First-principles data

an optimally tuned hybrid (PBE-based) predicts that AlInP2 (P-4m2, no. 115) has a tuned amount of Fock exchange in the short range of 24.2 % and a Wannier spread Ω of the orbital used for tuning of 3.60 Å².
r²SCAN+rVV10 gives HgNb2Te4 (P3m1) (remark: with spin-orbit coupling) a formation energy ΔEcp relative to the most competing phases of 51 meV atom⁻¹.
ensemble Monte Carlo (on r²SCAN's valleys corrected by HSE06) predicts that ZnBe2Se3 (Cc) has a drift velocity of electrons in an electric field of 100 kV/cm of 1.32 10⁷ cm/s.
r²SCAN+U+rVV10 predicts that Föppl-structure Li2O2 has a V/N of 8 Å^3/atom. When it is measured, the volume is 8.47 Å³/atom (diffraction).